DFT results

formula, symmetry, case, theory, result, experiment
Hf3TaCN3, "P4/mmm, #123", -, BEEF-vdW, D(E) averaged from about 0.2 eV below to about 0.2 eV above E_F 0.320 states/eV per atom, -
hexagonal GeSb4Te7, P-3m1, "+1.5% uniaxial strain along [11-20], other dimensions held", DFT-LDA, calculated E_g^dir 0.210 eV, -
rock-salt BaTe, -, -0.75% isotropic strain within the (001) plane, PET-MAD-S 1.6+D3(BJ) (machine-learned potential), volume per atom 42.3 Å^3/atom, unstrained BaTe (Fm-3m): volume 42.62 Å³/atom (diffraction)
Nb2Mo3, "R-3m, #166", -, HSE06 hybrid DFT, volume per atom 16.3 Å^3/atom, -
SbSBr, "C2/m, #12", -, HSE06+D3, shortest S–X distance (X in the first shell) 2.459 angstrom; d_max from S to its first coordination shell 2.655 angstrom, -
BaSrMgTeO6, "Cm, #8", -, DFT (PBEsol), volume per atom 12.9 Å^3/atom, -
LiScRhSb, "F-43m, #216", -, HSE06 hybrid DFT, calculated E_g^dir 1.530 eV; hole effective mass m_h* harmonically averaged over directions 0.292 m₀, -
MgLa2Y, "P4mm, #99", -, r2SCAN meta-GGA, lowest optical phonon frequency at Γ (imaginary shown as negative) 62.45 1/cm, -